First-principles data

Q: What does PBE+D3(BJ) give for orthorhombic NbW3S8 in Pmm2, #25?
A: The DOS within ~0.4 eV of E_F is 0.228 states/eV per atom.

Task: estimate the r²SCAN result for the (0 1 0) surface plane of orthorhombic TaW3Mo in Fmm2, #42 (4.5 Å film).
Answer: work function 4.66 eV

Task: estimate the GGA-PBEsol result for hexagonal BaTl2 in P63/mmc, #194.
Answer: atomic volume 32.9 A^3/atom

Task: estimate the PBE+D4 result for the (11-20) surface of CsRbH2 in R-3m (10.7 Å film) (remark: doubtful: it includes the strain energy of another functional's geometry).
Answer: surface energy 0.31 J m⁻²

Task: estimate the r²SCAN result for the (0 0 1) surface plane of monoclinic SnGe3 in C2/m, #12 (7.2 Å film, hydrogen-capped).
Answer: electron affinity 3.71 eV

Q: What does MACE-MPA-0+D3(BJ) (machine-learned potential) give for MgCd4Se3Te2 in R3m?
A: The G_Hill is 12.13 GPa, the Young's modulus (Voigt–Reuss–Hill average) is 33.19 GPa, the elastic stiffness c11 is 63.56 GPa, the elastic stiffness c12 is 33.53 GPa, the elastic stiffness c13 is 29.13 GPa and the elastic stiffness c33 is 66.42 GPa.

Task: estimate the PBE+D3(BJ) result for the (1 0 0) surface plane of orthorhombic CdSb2 in Pna21, #33 (11.3 Å film).
Answer: electron affinity 3.45 eV

Task: estimate the GGA-PBEsol result for NiCuAl in I4mm.
Answer: formation enthalpy -0.35 eV atom⁻¹

Q: What does PBE+D3(BJ) give for monoclinic HfZrCl8 in P2, #3?
A: The K_0 is 12 GPa.

Q: What does PET-OMat-S (machine-learned potential) give for rhombohedral Na2TaNbS6 in R3, #146?
A: The atomic volume is 22.2 A^3/atom.

Task: estimate the DFT-LDA result for monoclinic ZrTi3O8 in Pm, #6.
Answer: theoretical largest spacing between adjacent energy levels near the Fermi level 2.797 eV and theoretical E_gap (HOMO-LUMO) 2.797 eV

Q: What does PET-OMat-S (machine-learned potential) give for a neutral sulfur vacancy (V_{S}) (site 4 of 6) in monoclinic TaWMoS6 in Cm, #8 (27-atom cell, from the pure elements) (remark: doubtful: it includes the strain energy of another functional's geometry)?
A: The defect formation enthalpy ΔH_f is 3.08 eV.

Q: What does PBE+D3(BJ) give for AlSb in F-43m?
A: The longitudinal sound speed in the polycrystalline material is 4.793 km s⁻¹, the shear sound speed (polycrystalline) is 2.686 km s⁻¹ and the θ_D from the mean sound velocity is 288.2 K.
In experiments on it, the longitudinal speed of sound is 4.91 km/s, the transverse speed of sound is 2.84 km/s and the Debye temperature is 292 K.

Q: What does GGA-PBEsol give for Cd2ZnHgSSe3 in Pm?
A: The theoretical VBM–CBM gap is 0.19 eV.

Q: What does GGA-PBEsol give for Nb2AlC MAX phase in P63/mmc?
A: The formation enthalpy is -0.59 eV atom⁻¹.

Task: estimate the rev-vdW-DF2 result for a 2D form of orthorhombic SnSe in Pnma, #62 (2 layers).
Answer: ionization potential 4.53 eV
Experiment gives SnSe (orthorhombic (GeS-type, Pnma)) an ionisation energy of 4.92 eV ((100) face, XPS secondary cut-off).